When Pd2AgZn [Fm-3m] (at 4 GPa) is calculated with hybrid DFT (HSE06) (remark: without LO-TO splitting), the top optical phonon is 204 cm-1. When Ta5Hg [P4/mmm] (on the lattice of Zr5Hg) is calculated with DFT-PBEsol (remark: without LO-TO splitting), the top optical phonon is 177 cm-1. When Sr2Bi3 [Immm] is calculated with DFT (r2SCAN) (remark: without LO-TO splitting), the top optical phonon is 124 cm-1. We ran r2SCAN+D3(BJ) on SiCl4 [C2/c] (at 3 GPa) (remark: without LO-TO splitting) and found that its top optical phonon is 637 cm-1. We ran SevenNet-l3i5 (machine-learned potential) on Li2InGaSe4 [I-42m] (remark: without LO-TO splitting) and found that its top optical phonon is 328 cm-1. When Sc2GeSb2Te7 [P-3m1] (-1% biaxial strain in the (0001) plane) is calculated with rVV10 (remark: without LO-TO splitting), the top optical phonon is 228 cm-1. When TiIrRhIn [I-4m2] is calculated with PET-OMAD-S (machine-learned potential) (remark: without LO-TO splitting), the top optical phonon is 236 cm-1. When Sc3Pd2Zn3 [P-62m] is calculated with PET-OMAD-S (machine-learned potential) (remark: without LO-TO splitting), the top optical phonon is 274 cm-1. When Y2ScInN4 [P4/mmm] (-1.5% biaxial strain in the (001) plane) is calculated with DFT-PBEsol (remark: without LO-TO splitting), the top optical phonon is 485 cm-1. We ran DFT (r2SCAN) on Ni2Ge2STe3 [R3m] (on the lattice of Pb2Ge2STe3) (remark: without LO-TO splitting) and found that its top optical phonon is 171 cm-1. When Ni3Cu [I4/mmm] is calculated with DFT-PBEsol (remark: without LO-TO splitting), the top optical phonon is 299 cm-1. When V2Zn5Pt [C222] is calculated with hybrid DFT (HSE06) (remark: without LO-TO splitting), the top optical phonon is 241 cm-1. When Zr2NiSn [P21/m] is calculated with MACE-MPA-0 (machine-learned potential) (remark: without LO-TO splitting), the top optical phonon is 180 cm-1. When TiNi [Pmma] (on the lattice of TiPd) is calculated with DFT (r2SCAN) (remark: without LO-TO splitting), the top optical phonon is 189 cm-1. When LuInSe2 [Cm] is calculated with PET-OMAD-S (machine-learned potential) (remark: without LO-TO splitting), the top optical phonon is 161 cm-1. We ran hybrid DFT (HSE06) on PdNi2Al [P4/mmm] (-0.5% uniaxial strain along [001]) (remark: without LO-TO splitting) and found that its top optical phonon is 291 cm-1. When CdTl4P4S [R3m] (at 1.5 GPa) is calculated with DFT (r2SCAN) (remark: without LO-TO splitting), the top optical phonon is 317 cm-1. We ran SevenNet-l3i5 (machine-learned potential) on Co2RhNi3Cd6 [Immm] (on the lattice of Co2RhNi3Zn6) (remark: without LO-TO splitting) and found that its top optical phonon is 301 cm-1. We ran DFT-PBEsol on HfGe3O8 [Cmmm] (remark: without LO-TO splitting) and found that its top optical phonon is 825 cm-1. We ran DFT (r2SCAN) on MgIn2Se4 [P-42m] (remark: without LO-TO splitting) and found that its top optical phonon is 291 cm-1. When Co5As [Cmmm] is calculated with DFT (r2SCAN) (remark: doubtful: it relaxed to a cell whose proportions differ from the given one's by over 8%; without LO-TO splitting), the top optical phonon is 267 cm-1. We ran DFT (r2SCAN) on Mg4Cd2TeSe5 [P1] (+2% uniaxial strain along [001], other dimensions held) (remark: without LO-TO splitting) and found that its top optical phonon is 286 cm-1. When SrLaKSSe2 [Cmcm] is calculated with PET-OMAD-S (machine-learned potential) (remark: without LO-TO splitting), the top optical phonon is 215 cm-1. We ran MACE-MPA-0 (machine-learned potential) on Li6NI3 [P-3m1] (remark: without LO-TO splitting) and found that its top optical phonon is 654 cm-1. When Hg2Mg2Se3Te [P-4m2] is calculated with DFT (r2SCAN) (remark: without LO-TO splitting), the top optical phonon is 293 cm-1. When W2InSi3 [P4mm] is calculated with DFT-PBEsol (remark: without LO-TO splitting), the top optical phonon is 425 cm-1. When NaLiCdO2 [P3m1] (+3% biaxial strain in the (11-20) plane, other dimensions held) is calculated with DFT (r2SCAN) (remark: without LO-TO splitting), the top optical phonon is 491 cm-1. We ran DFT (LDA) on VCo [Pm-3m] (remark: without LO-TO splitting) and found that its top optical phonon is 198 cm-1. When tetragonal scheelite BiVO4 (+2% uniaxial strain along [001], other dimensions held) is calculated with DFT (r2SCAN) (remark: without LO-TO splitting), the top optical phonon is 818 cm-1. Measurements on unstrained BiVO4 (monoclinic scheelite (clinobisvanite), C2/c) find a highest zone-centre phonon of 826 cm⁻¹ (powder, Raman spectroscopy). When K2YO6I [Fm-3m] (+2% biaxial strain in the (001) plane) is calculated with hybrid DFT (HSE06) (remark: without LO-TO splitting), the top optical phonon is 790 cm-1. We ran HISS on δ′-NbN [P63/mmc] (-0.75% uniaxial strain along [1-100]) (remark: without LO-TO splitting) and found that its top optical phonon is 726 cm-1. When Al3B3As4Sb2 [P3m1] is calculated with SG4 (remark: without LO-TO splitting), the top optical phonon is 617 cm-1.